We ran DFT-PBE on WHfO5 (No. 107) (under 10 GPa pressure) and found that its lattice parameter a is 5.309 Å, its lattice parameter c is 8.947 Å, its mass density is 5.826 g cm⁻³, its nearest-neighbor distance averaged over all atoms is 1.843 Å, its shortest O nearest-neighbour distance is 1.785 Å and its maximum first-shell O–neighbour separation r_max is 1.983 Å.
When TiSi3O8 (R3m) is calculated with DFT (LDA), the lattice parameter a is 5.351 Å, the lattice parameter c is 26.82 Å, the mass density is 1.948 g cm⁻³, the nearest-neighbor distance averaged over all atoms is 1.622 Å, the shortest Si nearest-neighbour distance is 1.598 Å and the maximum first-shell Si–neighbour separation r_max is 1.625 Å.
When Zn2Cd2MgO5 (No. 12) (uniaxial strain ε = -0.75% along [100]) is calculated with DFT-PBE, the lattice parameter a is 9.926 Å, the unit cell dimension b is 4.562 Å, the lattice parameter c is 7.110 Å, the mass density is 6.620 g cm⁻³, the nearest-neighbor distance averaged over all atoms is 2.144 Å and the shortest Zn nearest-neighbour distance is 2.126 Å.
We ran DFT-PBE on AlGaNP (No. 25) (uniaxial strain ε = -1% along [100]) and found that its lattice parameter a is 3.475 Å, its unit cell dimension b is 3.572 Å, its lattice parameter c is 4.976 Å, its mass density is 3.809 g cm⁻³, its nearest-neighbor distance averaged over all atoms is 2.078 Å and its shortest N nearest-neighbour distance is 1.966 Å.
When Hf2SSe3 (No. 156) (biaxial ε_∥ = -1.5%, (0001) plane) is calculated with PBE+D3(BJ), the lattice parameter a is 3.636 Å, the lattice parameter c is 12.08 Å, the mass density is 7.512 g cm⁻³, the nearest-neighbor distance averaged over all atoms is 2.615 Å, the shortest Hf nearest-neighbour distance is 2.533 Å and the maximum first-shell Hf–neighbour separation r_max is 2.667 Å.
When rhombohedral tetraaluminium tricarbide (biaxial ε_∥ = +0.8%, (0001) plane) is calculated with DFT-PBE, the lattice parameter a is 3.381 Å, the lattice parameter c is 25.06 Å, the mass density is 2.891 g cm⁻³, the nearest-neighbor distance averaged over all atoms is 1.980 Å, the shortest C nearest-neighbour distance is 1.927 Å and the maximum first-shell C–neighbour separation r_max is 2.193 Å. Measurements on unstrained Al4C3 (9R, R-3m) find a = 3.33, c = 24.89 Å (X-ray diffraction). Measurements on unstrained Al4C3 (D71, R-3m) find a density of 2.95 g/cm³.
When SnGeSi2O8 (No. 10) (biaxial ε_∥ = +0.75%, (001) plane) is calculated with DFT-PBEsol, the lattice parameter a is 4.429 Å, the unit cell dimension b is 2.896 Å, the lattice parameter c is 8.774 Å, the mass density is 5.542 g cm⁻³, the nearest-neighbor distance averaged over all atoms is 1.833 Å and the shortest Ge nearest-neighbour distance is 1.900 Å.
We ran DFT-PBE on C14 Laves phase TiFe2 (P63/mmc) and found that its lattice parameter a is 4.784 Å, its lattice parameter c is 7.776 Å, its mass density is 6.877 g cm⁻³ and its nearest-neighbor distance averaged over all atoms is 2.505 Å. Experiment gives it a = 4.779, c = 7.76 Å (MgZn2 type).
When magnesium monosulfide (No. 186) is calculated with DFT-PBE, the lattice parameter a is 4.032 Å, the lattice parameter c is 19.65 Å, the mass density is 2.030 g cm⁻³ and the nearest-neighbor distance averaged over all atoms is 2.464 Å. Experimentally, MgS (Fm-3m) has a density of 2.68 g/cm³ (pycnometry).
We ran PBE+U on Sb2V4O11 (No. 12) and found that its lattice parameter a is 14.66 Å, its unit cell dimension b is 3.789 Å, its lattice parameter c is 10.13 Å and its β (conventional cell) is 132.7 deg.
When SnSiO3 (No. 8) is calculated with DFT-PBEsol (remark: doubtful), the lattice parameter a is 13.96 Å.
We ran DFT-PBEsol on Al2Ga4P5As (No. 25) (under 3 GPa pressure) and found that its lattice parameter a is 3.836 Å, its unit cell dimension b is 3.837 Å, its lattice parameter c is 16.26 Å, its mass density is 3.904 g cm⁻³, its nearest-neighbor distance averaged over all atoms is 2.343 Å and its shortest Ga nearest-neighbour distance is 2.336 Å.
When SnIn2ZnO6 (No. 187) is calculated with DFT-PBE, the lattice parameter a is 3.557 Å, the lattice parameter c is 12.10 Å, the mass density is 6.382 g cm⁻³ and the nearest-neighbor distance averaged over all atoms is 2.070 Å.
We ran DFT-PBEsol on CuPt-ordered Ga2PAs (biaxial ε_∥ = -1%, (0001) plane) and found that its lattice parameter a is 3.883 Å, its lattice parameter c is 19.31 Å, its mass density is 4.847 g cm⁻³, its nearest-neighbor distance averaged over all atoms is 2.370 Å, its shortest Ga nearest-neighbour distance is 2.352 Å and its maximum first-shell Ga–neighbour separation r_max is 2.446 Å.
We ran DFT-r2SCAN on Ge5S2Se3 (C2/m) (at 0.5 GPa) and found that its lattice parameter a is 12.93 Å, its unit cell dimension b is 3.902 Å, its lattice parameter c is 9.540 Å, its mass density is 5.265 g cm⁻³, its nearest-neighbor distance averaged over all atoms is 2.718 Å and its shortest S nearest-neighbour distance is 2.690 Å.
When lanthanum chromium triantimonide (No. 57) is calculated with DFT-PBE, the lattice parameter a is 13.41 Å, the unit cell dimension b is 6.268 Å and the lattice parameter c is 6.157 Å. In the lab, it shows a = 13.284, b = 6.212, c = 6.119 Å (295 K, neutron powder diffraction, on the paper's own axes).